Crystal  Symmetry  Functional  E_form [eV per atom]  measured
CaMnS₂  R3̄m, rhombohedral  r2SCAN  -1.7  -
CsNaSiO₃  Fmmm, orthorhombic  r2SCAN  -2.4  -
PbO₂  I4₁/amd, tetragonal  r2SCAN  -0.9  PbO2 (PbO2-I, P42/mnm): formation enthalpy = -274.5 kJ/mol (powder, 298 K, reaction calorimetry)
KTl₂MoF₆  Fm3̄m, cubic  r2SCAN+U  -2.5  -
NaCuAs2O6  R3  r2SCAN  -1.3  -
MgAlSiN₃  Cc, monoclinic  r2SCAN  -1.5  -
Mn₃Rh₃IrSb  R3m, rhombohedral  r2SCAN+rVV10  -0.5  -
AgBr₉  C2, monoclinic  r2SCAN+rVV10  -0.1  -